DFT results

monoclinic Co5NiCu2 (P2/m) by DFT-PBEsol => density 9.400 g/cm³, mean distance to the nearest neighbour 2.435 Å, lattice constant a 4.258 Å, lattice constant b 2.453 Å, lattice constant c 8.246 Å, β of the conventional cell 99.88 °
hexagonal iron monoantimonide(10-10) surface (P6_3/mmc), film 13.7 angstroms in thickness by CHGNet 0.3.0 (machine-learned potential) => surface energy 0.5 J/m²
beta-magnesium chloride, selenium dopant on a chlorine site (Se_Cl), +1% biaxial strain in the (0001) plane, 1/36 doping by rVV10 => substitution energy 3.4 eV
trigonal ordered W0.5Mo0.5SSe (P3m1), neutral molybdenum monovacancy (V_Mo), calculated in a cell of 24 atoms by r²SCAN+rVV10 (remark: doubtful: the moment doesn't fit the electron count, so bands are partly filled on this k-mesh) => net spin moment of the cell 1.875 μB, largest spin moment on one atom 0.275 μB
wurtzite GaN (P63mc), (10-10) surface, 11.0 Å film by DFT-r2SCAN (remark: doubtful: it includes the strain energy of another functional's geometry) => surface energy 2.0 J/m²
CaSb2 (P21/m), Ge substituting for Sb (6-fold site), 1 in 16 by DFT-PBEsol => lattice constant a 4.538 Å, lattice constant b 4.256 Å, lattice constant c 8.637 Å, mean distance from the doped site to its 6 nearest neighbours 3.021 Å, change in volume per atom -1.003 %
TaN, (10-10) film, about 8 Å thick by DFT-PBEsol => work function 4.4 eV
Cu2ZrP2 (P-3m1) by revPBE => density of states within about 0.2 eV of the Fermi level 0.136 states/eV per atom
trigonal InGa5N6 (P31m) by PW91 => calculated smallest direct gap 1.503 eV
chalcopyrite silver gallium selenide(110) surface, film 6.4 angstroms in thickness by GLLB-SC => calculated smallest direct gap 3.025 eV [lab value: bulk AgGaSe2 (chalcopyrite, I-42d): band gap 1.82 eV]
orthorhombic ordered Ga0.6Al0.4As0.2Sb0.8 (Imm2), neutral antimony monovacancy (V_Sb) (site 1 of 4), 50-atom supercell, referenced to the pure elements by DFT (LDA) => defect formation energy 3.1 eV
cubic cuprous oxide(111) surface (Pn-3m), film 9.8 angstroms in thickness by PBE+D3 => ionization potential 4.8 eV [lab value: ionisation energy 5.78 eV ((111) face, 90 K, 6 eV laser photoemission)]
Fe2W (P63/mmc), Mn substituting for Fe (site 1 of 2), 4.17% Mn by DFT-PBEsol (remark: doubtful) => density of states within about 0.4 eV of the Fermi level 1.174 states/eV per atom, spin polarisation near the Fermi level 4.60 %, net spin moment of the cell 13.34 μB, largest spin moment on one atom 1.156 μB
orthorhombic ordered Ca3Si0.75Ge0.25O (Pmm2) by rSCAN (remark: doubtful: the gap is so narrow that the bands may be inverted) => mean electron mass 0.08 electron masses
cubic aluminum antimonide (F-43m), neutral antisite aluminum on the antimony sublattice (Al_Sb), calculated in a cell of 32 atoms by DFT-PBEsol => mean outward shift of the defect site's first shell of neighbours -0.099 Å, largest shift of a host atom 0.099 Å
trigonal Al3PAs2 (P3m1), neutral lithium in an interstitial position (Li_i), 24-atom supercell, referenced to the pure elements by PET-OMat-S+D3(BJ) (machine-learned potential) => defect formation energy -0.3 eV
monoclinic HfGeSi4N8 (Pm) by r²SCAN0 => calculated band gap 5.3 eV
rhombohedral ordered Sn0.5Ge1.5SiN4 (R3m) by HSE06@PBE => calculated widest gap near the Fermi level 3.251 eV, calculated gap between filled and empty levels 3.251 eV
InGaSb2 (P3m1), (11-20) surface, 8.9 Å film by PW91 => electron affinity 3.9 eV
hexagonal NbSeTe (P6_3mc), atomically thin sheet, thickness of 2 layers by PBE+rVV10L => calculated band gap 0.0 eV
trigonal ordered Cd0.5Zn0.5Te(11-20) surface (P3m1), film 13.3 angstroms in thickness by DFT-PBEsol => calculated smallest direct gap 1.490 eV
ScIn3C3 (P-6m2), (11-20) surface, 5.7 Å film by DFT-PBEsol => work function 4.5 eV
hexagonal ordered GaSe0.5S0.5 (P6_3mc), atomically thin sheet, thickness of 2 layers by PBE+D3(BJ) (remark: doubtful) => ionization potential 5.5 eV
Sn3N4 (P31c), Ce substituting for Sn (site 1 of 2), 1 in 12 by DFT-r2SCAN (remark: doubtful: it includes the strain energy of another functional's geometry) => substitution energy -3.1 eV
Ga3P2As (Cmc21), (110) surface, 7.6 Å film by HSE06@PBE => ionization potential 5.8 eV
LuReNiAl (F-43m), (110) surface, 4.4 Å film by vdW-DF => work function 2.7 eV
tetragonal ZrTi2N3 (I4/mmm), molybdenum dopant on a zirconium site (Mo_Zr), 1 out of 5 by optB88-vdW => density of states within about 0.4 eV of the Fermi level 0.412 states/eV per atom
tetragonal GeAlAsSe (P4/mmm) by rVV10 => calculated band gap 0.0 eV
orthorhombic CoNiGeSi(010) surface (Pmn2_1), film 5.3 angstroms in thickness by DFT-PBEsol => mean distance to the nearest neighbour 2.322 Å, distance between the film's outermost nuclei 4.565 Å, shortest distance between two atoms 2.288 Å
zinc-blende Si0.5Ge0.5(110) surface (F-43m), 4.0 Å slab, dangling bonds saturated with H by DFT-PBE => electron affinity 2.9 eV
Ge3Si5 (Amm2), neutral Ge interstitial, 32-atom cell, Si-rich by DFT-r2SCAN => defect formation energy 4.4 eV
rock-salt lanthanum monotelluride(110) surface, film 9.0 angstroms in thickness by DFT (LDA) (remark: doubtful: it includes the strain energy of another functional's geometry) => surface energy 0.9 J/m²